DFT results

PBE+D3(BJ) gives a 2D sheet of rhombohedral InSe (N = 2 layers) a calculated smallest direct gap of 1.094 eV. When bulk InSe (rhombohedral, R3m) is measured, the smallest direct gap is 1.35 eV. DFT-PBEsol gives the (100) facet of As2Ga5P2Sb (I-4m2) (film 6.0 angstroms in thickness) a mean nearest-neighbor separation of 2.418 angstrom, a slab thickness between the outermost nuclei of 4.885 angstrom and a minimum atomic pair distance r_min of 2.336 angstrom. DFT (LDA) predicts that AlIn4P3Sb2 (Cm) has an atomic volume of 27.2 Å3/atom. PBE+D3(BJ) gives a 2D sheet of GaInSe2 (P63mc) (1L) a cleavage energy of 0.30 J m-2. MACE-MPA-0+D3(BJ) (machine-learned potential) predicts that Al3GaO6 (Pm) has a heat of formation of -2.89 eV/atom. DFT-PBEsol predicts that the (0001) surface of AuAg2 (P-3m1) (21.7 Å film) has a workfunction of 4.69 eV. DFT-r2SCAN gives MgMnN2 (I-42d) (remark: doubtful) an electronic DOS in a window of about ±0.4 eV centered on the Fermi energy of 0.579 states/eV per atom. DFT-PBEsol predicts that the (11-20) facet of CuMgO3Zn (P3m1) (film 4.8 angstroms in thickness) has a mean nearest-neighbor separation of 1.868 angstrom, a slab thickness between the outermost nuclei of 3.232 angstrom and a minimum atomic pair distance r_min of 1.812 angstrom. PET-OMat-S (machine-learned potential) gives Fe substituting for Ta in a sheet of TaS2 (1 in 12) a substitution energy E_sub of 1.82 eV. PBE+D3(BJ) gives a 2D sheet of Sb2SeTe2 (R3m) (1L) (remark: doubtful) an E_vac − E_CBM of 4.54 eV. DFT (LDA) predicts that CuInNi (P3m1) has an electronic DOS in a window of about ±0.2 eV centered on the Fermi energy of 0.502 states/eV per atom. PET-OMat-S (machine-learned potential) predicts that CdHg2Te3 (Imm2) has an atomic volume of 36.8 Å3/atom. DFT-PBE gives the neutral lithium interstitial (Li_i) in CdMoO6Sn (P312) (27 atoms per supercell) (remark: doubtful) a total magnetization of the cell of 0.333 Bohr magnetons and a largest local spin magnetic moment μ_spin of 0.097 Bohr magnetons. DFT-PBEsol predicts that a neutral molybdenum vacancy (V_Mo) in a sheet of BrMoTe4 (36 atoms per supercell, pure elements as reference) has a ΔE_f of 2.40 eV. DFT-PBEsol gives substitutional yttrium on the calcium site (Y_Ca) (next to 1 Ge and 3 Si) in Ca2GeSiSr2 (Pmn21) (site fraction 1/8) (remark: doubtful) a total magnetization of the cell of 0.204 Bohr magnetons and a largest local spin magnetic moment μ_spin of 0.018 Bohr magnetons. PBE+D3(BJ) predicts that a 2D sheet of ReSTe (R3m) (1L) has a cleavage energy of 0.68 J m-2. DFT-PBEsol predicts that a 2D sheet of S4SnTa has a workfunction of 5.49 eV. DFT-r2SCAN predicts that substitutional germanium on the aluminum site (Ge_Al) in Al2NbRu4Ti (R-3m) (site fraction 1/8) has a length of lattice vector a of 4.316 angstrom, a cell length c of 21.14 angstrom, an average of the 8 shortest interatomic distances from the doping site of 2.640 angstrom and a change in average atomic volume of -0.011 %. DFT-PBEsol gives beta-Ga2Se3 (Cc) an atomic volume of 24.5 Å3/atom. When Ga2Se3 (Cc) is measured, the volume is 24.56 Å³/atom (diffraction). rSCAN predicts that the (010) surface of orthorhombic BaCl2 (Pnma) (4.7 Å film) has an E_vac − E_CBM of 1.96 eV. DFT-r2SCAN gives the (100) facet of Cd5S4Se (Imm2) (film 4.2 angstroms in thickness) an E_vac − E_CBM of 3.72 eV. revPBE gives the (100) facet of CdS2SeZn2 (Imm2) (film 8.0 angstroms in thickness) a calculated smallest direct gap of 2.205 eV. PET-OMat-S (machine-learned potential) gives Fe2MnNi3 (P2/m) a shear modulus (VRH average) of 67.13 GPa, a Hill-averaged Young's modulus of 169.5 GPa, an isotropic Poisson ratio (VRH) of 0.263, a v_L (polycrystal) of 5.007 km/s, a polycrystalline shear wave velocity of 2.841 km/s and a Debye temperature from elastic constants of 417.8 K. DFT (LDA) predicts that substitutional titanium on the zirconium site (Ti_Zr) in V2Zr (I41/amd) (doped at 1 in 8, biaxially strained by -1.2% in the (001) plane) (remark: doubtful: it includes the strain energy of another functional's geometry) has a substitution energy E_sub of 0.15 eV.